Calculated properties

Formula	Symmetry	System	Method	Remark	Result	lab value
A-type yttrium oxide	-	-	HSE06@PBE	-	computed smallest direct gap 6.082 eV	Y2O3 (cubic, Ia-3): band gap = 5.6 eV
hexagonal B₄NbW	P6̄m2	-	PET-OMat-S (machine-learned potential)	-	lowest optical phonon at the zone centre (negative if imaginary) 102.0 cm⁻¹	-
cubic silver oxide	Pn3̄m	-1.6% biaxial strain in the (001) plane	B3LYP	-	computed smallest direct gap 1.537 eV	unstrained Ag2O (Pn-3m): band gap = 1.35 eV (approximate)
monoclinic ordered W₀.₆Mo₀.₄N	Cm	+1% biaxial strain in the (100) plane	r2SCAN meta-GGA	-	computed band gap 0.0 eV	-
orthorhombic bismuth niobate	-	+3% shear strain between [100] and [010]	DFT (PBEsol)	-	hole mass (harmonic mean over directions) 2.393 m_e; energy relative to the unstrained cell 1.044 meV/atom; shear stress 0.804 GPa	-
trigonal Ge₂Sc₂Te₅	P3̄m1	+1.2% biaxial strain in the (0001) plane	rev-vdW-DF2	-	strain normal to the (0001) plane -0.856 %	-
1T-HfSe2	P-3m1	+1% biaxial strain in the (0001) plane, other dimensions held	r²SCAN+rVV10	-	lowest optical phonon at the zone centre (negative if imaginary) 103.8 cm⁻¹	-
WMoS2Se2	P-6m2	-1.5% biaxial strain in the (0001) plane	PBE+D3(BJ)	-	computed band gap 0.9 eV	WMoS2Se2 (alloy, P63/mmc): optical gap = 1.74 eV (nanostructure, UV-Vis absorbance)
SiO2	P6422	+4.5% uniaxial strain along [1-100]	PET-OMat-S (machine-learned potential)	-	volume 14 Å³ per atom	unstrained SiO2 (P6222): volume = 13.23 Å³/atom (diffraction)
Gd2PdGa10	I4/mmm	-	PBE+U	-	formation energy -0.4 eV per atom	-
hexagonal As₂F₂SbV	P6̄m2	-	PBE+D3(BJ)	-	lattice constant a 2.999 Å; lattice constant c 12.78 Å; density 6.014 g/cm³; mean distance to the nearest neighbour 2.512 Å; shortest distance from F to its first shell of neighbours 2.422 Å; longest distance from F to its first shell of neighbours 2.422 Å	-
rhombohedral Cd₄Mg₃SeTe₆	R3m	-	PET-MAD-S 1.6 (machine-learned potential)	-	bulk modulus 38 GPa	-
hexagonal TiP (titanium phosphide)	P6₃/mmc	-	DFT (PBEsol)	-	formation energy -1.1 eV per atom	formation enthalpy = -282.8 kJ/mol (298 K)
ZnCuSi2	Pmn21	-	DFT-LDA	doubtful: it includes the strain energy of another functional's geometry	formation energy 0.2 eV per atom	-
Cl₂CrGaS₂	-	isolated sheet	PBEsol+U	-	largest spin moment on one atom 3.207 μB	-
tetragonal ordered Cd₀.₅Zn₀.₅S	P4̄m2	-4.5% uniaxial strain along [100]	DFT (PBE)	-	lattice constant c 5.907 Å; density 4.455 g/cm³; mean distance to the nearest neighbour 2.405 Å; shortest distance from Zn to its first shell of neighbours 2.352 Å; longest distance from Zn to its first shell of neighbours 2.375 Å; mean transverse strain 1.365 %	-
LiBiF4	R-3m	-	PBE+D3	-	elastic constant C33 45.26 GPa; elastic constant C44 28.52 GPa; Poisson's ratio (Hill average) 0.344; longitudinal speed of sound in a polycrystal 3.588 km/s; transverse speed of sound in a polycrystal 1.749 km/s; elastic Debye temperature 242.3 K	-
orthorhombic MnNbS₄	Amm2	+2.4% biaxial strain in the (100) plane, other dimensions held	DFT (PBE)	doubtful	density of states within about 0.4 eV of the Fermi level 0.438 states/eV per atom	-
TmVO4	I41/amd	-	DFT (PBE)	-	volume 13 Å³ per atom	volume = 12.66 Å³/atom (diffraction)
monoclinic Ag₆CrGeS₈	Pm	-2% biaxial strain in the (010) plane	r2SCAN meta-GGA	-	computed band gap 0.3 eV	-
trigonal ordered In₀.₅Al₀.₅N	P3m1	-0.5% biaxial strain in the (0001) plane	DFT (PBEsol)	doubtful	static dielectric constant 11	-
tetragonal Cu₂NiRu	P4/mmm	-	WC	doubtful	mean Fermi velocity 2.217 10⁵ m/s	-
monoclinic F₇Mn₂O₅V₂	C2	-	r2SCAN meta-GGA	-	largest spin moment on one atom 3.410 μB	-
orthorhombic HfNTi	Pmn2₁	-0.8% uniaxial strain along [010]	DFT (PBE)	-	volume 14 Å³ per atom	-
tetragonal AsIn₂N	P4̄m2	on the lattice of In2NP	DFT (PBEsol)	-	elastic constant C44 24.75 GPa; Poisson's ratio (Hill average) 0.402; longitudinal speed of sound in a polycrystal 4.538 km/s; transverse speed of sound in a polycrystal 1.840 km/s; elastic Debye temperature 228.5 K	-
CdHgSTe	Pmm2	+1% biaxial strain in the (001) plane, other dimensions held	Stillinger-Weber (force field)	-	energy relative to the unstrained cell 1.836 meV/atom; mean in-plane stress, positive in tension 1.000 GPa	-
orthorhombic Mn₂NbO₈Ti	Cmmm	-	PET-OMat-S (machine-learned potential)	not the ground state; without LO-TO splitting	highest zone-center phonon 741 cm⁻¹	-
rhombohedral Al₂CoCu	R3m	-	PET-OMat-S (machine-learned potential)	-	elastic constant C44 57.76 GPa; Poisson's ratio (Hill average) 0.311; longitudinal speed of sound in a polycrystal 5.747 km/s; transverse speed of sound in a polycrystal 3.010 km/s; elastic Debye temperature 422.5 K	-
cubic As₄Sn₃	Fd3̄m	-	rev-vdW-DF2	-	energy relative to the P63/m structure -26.35 meV/atom	-
tetragonal BiSe₃	P4/mmm	on the lattice of AuSe3	r²SCAN+D3(BJ)	-	density of states within about 0.2 eV of the Fermi level 0.469 states/eV per atom	-
trigonal S₃SnTeTi	P3m1	-	DFT-LDA	doubtful	density of states within about 0.2 eV of the Fermi level 0.204 states/eV per atom	-
cubic Fe (iron)	Fm3̄m	-	DFT (PBE)	doubtful	bulk modulus 284 GPa	Fe (Im-3m): bulk modulus = 168 GPa (293 K)